DFT results

SCAN+rVV10 predicts that SnGe2Si5 (R3m) (remark: doubtful: it includes the strain energy of another functional's geometry) has a formation enthalpy of 0.10 eV atom⁻¹.
r2SCAN+rVV10 predicts that ZrS2 (R-3m) has a calculated band gap of 1.09 eV. In experiments on ZrS2 (1T octahedral layered, P-3m1), the band gap is 1.68 eV.
DFT-PBEsol gives GaAlN<sub>2</sub> (P4/mmm) (-3% uniaxial deformation along [100]) a cell volume per atom of 8.7 Å³/atom.
hybrid DFT (HSE06) gives 6H-SiC a calculated band gap of 2.94 eV. As measured, it has a band gap of 2.86 eV (6H, 300 K).
hybrid DFT (HSE06) predicts that ScRh<sub>2</sub>Ni (P4/mmm) (fixed ScRh<sub>2</sub>Pt cell) has a magnetization M of 0.38 μ_B/atom.
PET-OMat-S (machine-learned potential) predicts that Ga<sub>2</sub>PSb (P3m1) (-0.5% uniaxial deformation along [1-100]) has a strain energy E<sub>s</sub> of 0.135 meV atom⁻¹ and a uniaxial tensile stress (negative in compression) of -0.371 GPa.
DFT-PBEsol predicts that KNS3 (R3m) has a c<sub>11</sub> of 32.33 GPa, a c<sub>12</sub> of 14.45 GPa, a c<sub>13</sub> of 2.11 GPa, a c<sub>33</sub> of 17.85 GPa and a c<sub>44</sub> of -3.67 GPa.
hybrid DFT (HSE06) gives Sc<sub>2</sub>ZnIn (P4/mmm) a calculated band gap of 0.00 eV.
DFT-PBEsol gives InGaSb<sub>2</sub> (P3m1) a G<sub>Hill</sub> of 23.94 GPa, a Hill Young's modulus E<sub>H</sub> of 61.19 GPa, a c<sub>11</sub> of 79.16 GPa, a c<sub>12</sub> of 31.91 GPa, a c<sub>13</sub> of 23.42 GPa and a c<sub>33</sub> of 97.80 GPa.
r2SCAN+D3(BJ) predicts that Mg<sub>3</sub>CdO<sub>4</sub> (Pmmm) (+1.5% uniaxial deformation along [100]) has a cell volume per atom of 10.3 Å³/atom.
BEEF-vdW gives Mo<sub>2</sub>SSe<sub>2</sub>Te (P3m1) a cell volume per atom of 22.4 Å³/atom.
hybrid DFT (HSE06) gives Be<sub>2</sub>SSe (P-4m2) a calculated band gap of 3.38 eV.
DFT-PBEsol predicts that RuAsTe (P2<sub>1</sub>/c) has a softest optical mode frequency at q = 0 (negative if unstable) of 96.21 cm-1, an average κ<sub>L</sub> at room temperature of 23.40 W/(m K) and an orientation-averaged phonon thermal conductivity at room temperature for isotopically pure material of 25.27 W/(m K).
vdW-DF2 predicts that CdLa<sub>3</sub>O (Pm-3m) has a softest optical mode frequency at q = 0 (negative if unstable) of 74.45 cm-1.
hybrid DFT (HSE06) gives Sc<sub>3</sub>CuO<sub>6</sub> (P-1) (under biaxial strain of +3% in the (010) plane, other dimensions fixed) a calculated band gap of 1.95 eV.
DFT (LDA) gives Y<sub>2</sub>ZnAl<sub>6</sub> (C2/m) a formation enthalpy of -0.41 eV atom⁻¹.
BEEF-vdW gives Sn<sub>2</sub>Te<sub>5</sub> (C2/m) a cell volume per atom of 38.2 Å³/atom.
DFT-PBEsol predicts that NiSn<sub>4</sub> (I4/mmm) (ε<sub>biax</sub> = -1.2% in the (001) plane) (remark: doubtful) has a strain energy E<sub>s</sub> of 3.224 meV atom⁻¹.
hybrid DFT (HSE06) predicts that WRuIrCu (Pmmm) has a softest optical mode frequency at q = 0 (negative if unstable) of 55.65 cm-1.
DFT (r2SCAN) predicts that Ti<sub>3</sub>Mo<sub>3</sub>AgAl (R3) has a formation enthalpy of -0.07 eV atom⁻¹.
evGW0@r2SCAN predicts that Li<sub>2</sub>MgZnH<sub>6</sub> (R3) (at 3 GPa) has a calculated minimum direct band gap of 5.174 eV.
DFT-PBEsol gives SrCa<sub>3</sub>Zn<sub>2</sub> (P4mm) an a of 3.719 angstrom, a c-axis lattice parameter of 13.22 angstrom, a density of 3.076 g/cc and an average nearest-neighbor distance of 3.158 angstrom.
mBJ gives SrCdO2 (R-3m) a conduction-band effective mass of 0.38 m_0.
hybrid DFT (HSE06) gives Si6CSn2Ge3 (C2) (+1.6% biaxial strain in the (001) plane, other dimensions held) a calculated band gap of 0.46 eV.
DFT (r2SCAN) predicts that Mg<sub>3</sub>HgS<sub>4</sub> (P-43m) (-1.5% uniaxial deformation along [001]) has a cell volume per atom of 23.3 Å³/atom.
DFT-PBEsol predicts that CaCdHgF<sub>6</sub> (Imm2) has a conduction-band effective mass of 0.47 m_0.
DFT-PBEsol predicts that Be<sub>2</sub>CdZnSe<sub>4</sub> (Amm2) has a conduction-band effective mass of 0.16 m_0.
r2SCAN+D3(BJ) predicts that MgSiPAs (I212121) has a cell volume per atom of 21.7 Å³/atom.
hybrid DFT (HSE06) gives InGa3P2Sb2 (C2) a calculated band gap of 1.23 eV.
DFT (r2SCAN) gives Pt2Mo-type VNi<sub>2</sub> (Immm) a cell volume per atom of 11.1 Å³/atom. Experimentally, VNi2 (Immm) has a volume of 11.57 Å³/atom (diffraction).
DFT-PBEsol gives Tl<sub>3</sub>VSe<sub>4</sub> (I-43m) (ε<sub>biax</sub> = +3% in the (111) plane) a static relative permittivity of 24.3.
DFT (LDA) gives SrCaHgGe (I-4m2) (remark: doubtful: it includes the strain energy of another functional's geometry) a Sr<sub>2</sub>HgGe–Ca<sub>2</sub>HgGe mixing energy (Fm-3m endmembers as reference) of 11.88 meV atom⁻¹.